Compound  Symmetry  Method  Result  experiment
SrZrV2O8  C2/m, No. 12  r2SCAN+rVV10  E_form -3.08 eV/atom  -
chalcopyrite copper iron sulfide  -  HSE  E_form -0.58 eV/atom  formation enthalpy -194 kJ/mol (at 298.15 K, from equilibrium measurements)
Tl2SnAs2Se6  P-3  rev-vdW-DF2  crystal density 6.03 g/cc; decomposition energy ΔE_d (compound minus competing phases) 1 meV per atom  -
CsGe2F7  P2, No. 3  HSE  calculated bandgap 5.71 eV  -